Simulation summary

According to vdW-DF2, SnZrS2Te2 (space group Cm, no. 8) has a D(E) averaged from about 0.4 eV below to about 0.4 eV above EF of 0.316 states/eV per atom.
At the rev-vdW-DF2 level, Sn4SSe3 (space group Pm) shows a hole conductivity effective mass (directional harmonic mean) of 0.325 mₑ.
According to r2SCAN-L, YLaC4 (space group P4/mmm, no. 123) (1/1 superlattice) has a formation energy from the elements of -0.39 eV per atom.
According to HSE, tetragonal YC2 (space group I4/mmm) has a D(E) averaged from about 0.4 eV below to about 0.4 eV above EF of 0.213 states/eV per atom.
At the TM level, Ba2Cu3 (space group R-3m) (remark: doubtful: it includes the strain energy of another functional's geometry) shows a formation energy from the elements of 0.22 eV per atom.
At the rSCAN level, NbTaS4 (space group P-6m2, no. 187) (1/1 superlattice) shows a D(E) averaged from about 0.4 eV below to about 0.4 eV above EF of 0.653 states/eV per atom.
According to WC, hexagonal cerium(III) oxide has a D(E) averaged from about 0.4 eV below to about 0.4 eV above EF of 1.925 states/eV per atom, a spin polarization around the Fermi energy of 74.45 % and a largest on-site spin moment of 0.844 μ_B.
Experiment gives HgSe (F-43m) a Debye temperature of 151 K. At the GGA-PBEsol level, tiemannite (mercury selenide) shows a polycrystalline P-wave velocity of 2.974 km s⁻¹, a polycrystalline shear wave velocity of 1.345 km s⁻¹ and an elastic Debye temperature θD of 146.9 K.
Experiment gives Pd2V (Immm) a volume of 14.18 Å³/atom (diffraction). At the GGA-PBEsol level, Pd2V (space group Immm, no. 71) shows a V/N of 13.8 Å3/atom.
According to r²SCAN, Ga2K2O2TeS (space group Pmm2, no. 25) (2/2 superlattice) has a S–neighbour distance averaged over the 2 closest atoms of 2.320 Å.
According to OFR2, 1T-niobium disulfide has a D(E) averaged from about 0.4 eV below to about 0.4 eV above EF of 0.534 states/eV per atom.
At the RPA@r2SCAN level, GaScN2 (space group Pmc2_1, no. 26) (remark: doubtful: it includes the strain energy of another functional's geometry) shows a formation energy from the elements of -1.13 eV per atom.
According to r²SCAN, LaLuO3 (space group P2/m) (1 + 1 superlattice) has a me* of 0.60 mₑ.
According to DFT-LDA, TaSeS (space group R3m, no. 160) (1/1 superlattice) has a V/N of 19.7 Å3/atom.
According to SevenNet-0 (machine-learned potential), In4CuNiCo2 (space group Pmm2, no. 25) has a K0 of 118 GPa.
At the HSE level, Mg2Cd4S4TeSe (space group Cm) shows a hole conductivity effective mass (directional harmonic mean) of 0.461 mₑ.
According to rVV10, Y2H2ClI3 (space group P3m1, no. 156) has an elastic constant C33 of 36.00 GPa, an elastic constant C44 of 7.51 GPa and a Voigt-Reuss-Hill Poisson ratio ν_VRH of 0.263.
According to GGA-PBEsol, PtIrCaGe2 (space group P4/nmm, no. 129) has a V/N of 18.1 Å3/atom.
At the GGA-PBEsol level, PtPdCoFe3 (space group P2/m, no. 10) (2/2 superlattice) shows a calculated band gap of 0.00 eV.
At the DFT-LDA level, Sn3Se (space group Pmm2) shows a D(E) averaged from about 0.4 eV below to about 0.4 eV above EF of 0.448 states/eV per atom.
At the PBE0 level, In2NaKAs2 (space group P2_1/m, no. 11) (2/2 superlattice) shows a calculated band gap of 1.57 eV.
According to DFT-LDA, CdZnSe2 (space group R3m, no. 160) (1/1 superlattice) has a V/N of 24.2 Å3/atom.
According to AM05, Co4NbMn (space group F-43m, no. 216) (1/1 superlattice) has a D(E) averaged from about 0.4 eV below to about 0.4 eV above EF of 1.219 states/eV per atom, a spin polarization around the Fermi energy of -48.23 % and a largest on-site spin moment of 3.301 μ_B.
According to HSE06+BSE, RbScS2 (space group R3m) has an EB of the lowest-lying direct exciton of 0.504 eV, an energy of the lowest optically active exciton of 3.051 eV and a real part of the complex refractive index at 589 nm with excitonic effects of 2.594.